molybdenum boron carbide (space group Cmcm) was studied in DFT-LDA, where its bulk modulus equals 353 GPa.

zircon-type holmium vanadate was studied in HSE, where its bulk modulus equals 143 GPa. As measured, HoVO4 (I41/amd) has a bulk modulus of 143 GPa (powder, high-pressure X-ray diffraction in argon).

Within optB86b-vdW, Reuss's bound, as under hydrostatic pressure, FeBaSi₄O₁₀ (space group P4/ncc) is found to have a bulk modulus of 81 GPa. When it is measured, the bulk modulus is 62 GPa (gillespite I (tetragonal), single crystal, isothermal, static compression).

zinc chromite (space group Fd3̄m) was studied in rev-vdW-DF2, where its bulk modulus equals 186 GPa. When it is measured, the bulk modulus is 183.1 GPa (spinel).

Within HSE, rhenium tetraboride (space group P6₃/mmc) is found to have a bulk modulus of 336 GPa.

scheelite lithium yttrium fluoride was studied in GGA-PBE, where its bulk modulus equals 78 GPa. In the lab, it shows a bulk modulus of 81 GPa (Voigt average of ultrasonic elastic constants).

Within PET-MAD, Reuss's bound at 300 K, on a structure that the potential relaxed and DFT didn't, hexagonal titanium diboride is found to have a bulk modulus of 185 GPa. Experimentally, TiB2 (P6/mmm) has a bulk modulus of 260 GPa (powder, high-pressure X-ray diffraction).

CaFeSi2O6 (space group C2/c) was studied in r²SCAN, where its bulk modulus equals 118 GPa. Measurements on it find a bulk modulus of 120 GPa (hedenbergite, single crystal, 298 K, adiabatic).

δ-aluminum oxide hydroxide (space group Pmn2₁) was studied in revPBE, where its bulk modulus equals 131 GPa. When it is measured, the bulk modulus is 162.9 GPa (single crystal, Brillouin scattering).

Within LAK, antifluorite dimagnesium plumbide is found to have a bulk modulus of 35 GPa. As measured, Mg2Pb (Fm-3m) has a bulk modulus of 38.6 GPa (Voigt average from measured stiffnesses).

tetragonal dimolybdenum nitride was studied in rVV10, where its bulk modulus equals 286 GPa. In the lab, Mo2N (phase not stated) shows a bulk modulus of 301 GPa.

Within PBEsol, Reuss's bound at 300 K, on the crystal relaxed again in that, cadmium selenochromite spinel is found to have a bulk modulus of 73 GPa. Measurements on it find a bulk modulus of 81 GPa (powder, 300 K, synchrotron XRD in helium).

B2 RuAl (space group Pm-3m) was studied in GGA-PBEsol, where its bulk modulus equals 221 GPa. As measured, it has a bulk modulus of 208 GPa (polycrystal, experimental column of Table 8).

TbIG (TbIG) was studied in vdW-DF3-opt2, where its bulk modulus equals 159 GPa.

holmium orthophosphate (space group I4₁/amd) was studied in DFT-LDA, where its bulk modulus equals 173 GPa. Measurements on HoPO4 (I41/amd) find a bulk modulus of 152 GPa (zircon, single crystal, 300 K, high-pressure single-crystal XRD).

Within optB88-vdW, Reuss's bound, as under hydrostatic pressure, alpha-BiBO is found to have a bulk modulus of 23 GPa. As measured, it has a bulk modulus of 38 GPa (high-pressure powder XRD).

Within r²SCAN+D3, wurtzite-derived beryllium silicon nitride is found to have a bulk modulus of 241 GPa.

Within GGA-PBE, MAX-phase GaTi₂N is found to have a bulk modulus of 158 GPa. Experiment gives GaTi2N (P63/mmc) a bulk modulus of 189 GPa (anvil cell compression).

Within vdW-DF3-opt2, Reuss's bound, as under hydrostatic pressure, strontianite (strontium carbonate) (space group Pnma) is found to have a bulk modulus of 61 GPa. As measured, SrCO3 (Pnma) has a bulk modulus of 64 GPa (Brillouin scattering).

Within HSE06+D3, zircon-type LuPO4 (space group I41/amd) is found to have a bulk modulus of 166 GPa. Experiment gives it a bulk modulus of 169.3 GPa (Hill average of elastic constants measured by Brillouin scattering).

rock salt samarium monosulphide (valence configuration includes 4f) was studied in PBE0, where its bulk modulus equals 50 GPa. In the lab, it shows a bulk modulus of 47 GPa (cubic).

theta-CuAl2 (space group I4/mcm) was studied in MS2, where its bulk modulus equals 111 GPa. In experiments on it, the bulk modulus is 117 GPa (powder, equation of state fit).

niobium tin carbide MAX phase (space group P6₃/mmc) was studied in HSEsol, where its bulk modulus equals 193 GPa. In the lab, it shows a bulk modulus of 180 GPa (211 MAX phase, hexagonal, powder, 300 K, high-pressure synchrotron XRD in DAC).

cobalt triphosphide skutterudite was studied in HSEsol, where its bulk modulus equals 173 GPa. Experiment gives it a bulk modulus of 152 GPa (skutterudite).

Within vdW-DF-cx, hP12-WB2 (space group P63/mmc) is found to have a bulk modulus of 330 GPa. Experimentally, WB2 (P63/mmc) has a bulk modulus of 349 GPa (powder, ultrasonic).

calcium subnitride (space group R3̄m) was studied in BEEF-vdW, where its bulk modulus equals 35 GPa. As measured, it has a bulk modulus of 45 GPa (synchrotron powder XRD in a diamond-anvil cell at room temperature).

Within r²SCAN+rVV10, palladium cobalt oxide delafossite is found to have a bulk modulus of 237 GPa. Experiment gives CoPdO2 (R-3m) a bulk modulus of 224 GPa (delafossite, 3rd-order Birch-Murnaghan fit, high-pressure XRD).

thallium metal (space group P6₃/mmc) was studied in HSEsol, where its bulk modulus equals 38 GPa. Experiment gives it a bulk modulus of 35.9 GPa (hcp).

Within r²SCAN+rVV10, zinc blende indium(III) antimonide is found to have a bulk modulus of 46 GPa. In the lab, InSb (F-43m) shows a bulk modulus of 46 GPa (zincblende).

sodium bromate (space group P2₁3) was studied in B3LYP, where its bulk modulus equals 27 GPa. Experiment gives NaBrO3 (P213) a bulk modulus of 30.8 GPa (298 K, adiabatic).

rock salt calcium monoselenide (space group Fm3̄m) was studied in r²SCAN+D3, where its bulk modulus equals 54 GPa. As measured, it has a bulk modulus of 51 GPa (equation of state).

Within PET-MAD, Reuss's bound at 300 K, on a structure that the potential relaxed and DFT didn't, rutile ZnF2 (space group P42/mnm) is found to have a bulk modulus of 107 GPa. In experiments on it, the bulk modulus is 105 GPa.